rhombohedral BTO, ε_biax = +1% in the (10-10) plane by r²SCAN (remark: without LO-TO splitting) -> highest-frequency Γ mode without LO–TO splitting 539 cm⁻¹; vs experiment: unstrained BaTiO3 (R3m): highest zone-centre phonon = 522 cm⁻¹ (single crystal, Raman scattering)
Co2Pt2IrAl (P4mm, no. 99), using the Co2Pt2NiAl cell parameters by r²SCAN (remark: without LO-TO splitting) -> highest-frequency Γ mode without LO–TO splitting 361 cm⁻¹
HfTiAu2 (P4mm), at 10 GPa by r²SCAN (remark: without LO-TO splitting) -> highest-frequency Γ mode without LO–TO splitting 277 cm⁻¹
MgHgSe2 (Pmn2_1, no. 31) by LDA (remark: without LO-TO splitting) -> highest-frequency Γ mode without LO–TO splitting 263 cm⁻¹
HfTi3C2N2 (I4/mmm, no. 139) by GGA-PBEsol (remark: without LO-TO splitting) -> highest-frequency Γ mode without LO–TO splitting 711 cm⁻¹
Ga4AlBN6 (R3), +1% uniaxial strain along [0001] by r²SCAN (remark: without LO-TO splitting) -> highest-frequency Γ mode without LO–TO splitting 792 cm⁻¹
LaAuO2 (R-3m) by GGA-PBEsol (remark: without LO-TO splitting) -> highest-frequency Γ mode without LO–TO splitting 639 cm⁻¹
galena (lead(II) sulfide) (Fm-3m, no. 225), ε_biax = -2% in the (111) plane by r²SCAN (remark: without LO-TO splitting) -> highest-frequency Γ mode without LO–TO splitting 69 cm⁻¹; vs experiment: unstrained PbS (Fm-3m): highest zone-centre phonon = 65 cm⁻¹ (at 300 K)